## barium magnesium fluoride, thin film exposing the (010) face, t ≈ 7 Å, outermost F atoms replaced with H
HSE results
ionization potential: 6.20 eV

## PbCdSn$_2$S$_4$ [C2/m]
GGA-PBEsol results
crystallographic density D$_x$: 6.087 g/cm3
nearest-neighbor distance averaged over all atoms: 2.755 Å
a: 13.26 Å
cell length b: 4.052 Å
length of lattice vector c: 7.078 Å
angle β between the conventional lattice vectors a and c: 100.6 °

## yttrium oxide [C2/m]
r²SCAN results
single-crystal elastic constant C33: 183.3 GPa
single-crystal elastic constant C44: 88.03 GPa
ν$_H$: 0.347
longitudinal sound velocity v$_l$ (polycrystalline): 6.308 km/s
transverse elastic wave velocity in the polycrystal: 3.055 km/s
Debye temperature (elastic): 429.0 K
experimental value: Y2O3 (Ia-3): longitudinal speed of sound 6.88 km/s (at room temperature, by a pulse-echo method, on a polycrystal); Y2O3 (cubic, Ia-3): Poisson's ratio 0.29 (polycrystal), transverse speed of sound 3.609 km/s (polycrystal, 298 K, resonance), Debye temperature 487.1 K (polycrystal, 298 K, from elastic constants, resonance)

## Ba$_2$TiRuO$_6$ [Cmmm]
HSE results
mean density of states in a window of roughly ±0.4 eV centred on E$_F$: 0.093 states/eV per atom
spin polarization around the Fermi energy: -99.98 %
largest atomic spin magnetic moment: 1.272 Bohr magnetons

## ferroelectric lithium tantalate, zinc on the tantalum site, 1-in-8 replacement
TASK results
total magnetization of the cell: 2.999 Bohr magnetons
largest atomic spin magnetic moment: 0.744 Bohr magnetons

## K2PtTe2 [C2/m], P substituting for Te, 1 in 14
HSE results
calculated largest gap near E$_F$: 1.109 eV
calculated HOMO-LUMO gap: 1.109 eV
total magnetization of the cell: 1 Bohr magnetons
largest atomic spin magnetic moment: 0.251 Bohr magnetons

## Ta$_2$Mn$_3$Ge [R$\bar{3}$m]
HSE results
remark: doubtful: the cell isn't fully relaxed
mean density of states in a window of roughly ±0.4 eV centred on E$_F$: 0.605 states/eV per atom
spin polarization around the Fermi energy: 28.26 %
largest atomic spin magnetic moment: 3.542 Bohr magnetons

## copper germanide [I4/mmm]
r²SCAN results
atomic volume: 12.4 Å^3/atom

## MoNiCu [P$\bar{6}$m2], neutral molybdenum antisite on the nickel site, supercell size: 36 atoms
HSE results
mean density of states in a window of roughly ±0.4 eV centred on E$_F$: 0.406 states/eV per atom

## MgCdS$_2$ (100) [P$\bar{4}$m2], 18.3-Å-thick slab
HLE17 results
calculated minimum direct energy gap: 2.990 eV

## Be$_2$H$_4$BNO$_3$F$_2$ [R3], germanium on the boron site, 1-in-4 replacement
r2SCAN+D3(BJ) results
total magnetization of the cell: 1 Bohr magnetons
largest atomic spin magnetic moment: 0.149 Bohr magnetons

## Hf$_2$Zn$_3$, thin film exposing the (001) face, approximately 8 Å thick
HISS results
calculated energy gap: 0.00 eV

## Y$_3$Cu$_2$Zn$_4$ (001) [C2/m], 7.6-Å-thick slab
r2SCAN+SOC results
WF: 3.67 eV

## K$_2$LiAlP$_2$ [Ibam]
r²SCAN results
atomic volume: 22.9 Å^3/atom

## Ta2W3S8Se2 [Cm], sheet, 1 layer
LDA results
ionization potential: 5.94 eV

## MnFePtNi [Imm2], lithium on the nickel site, 1-in-8 replacement
GGA-PBEsol results
mean density of states in a window of roughly ±0.4 eV centred on E$_F$: 1.251 states/eV per atom
spin polarization around the Fermi energy: -1.22 %
total magnetization of the cell: 0.481 Bohr magnetons
largest atomic spin magnetic moment: 2.813 Bohr magnetons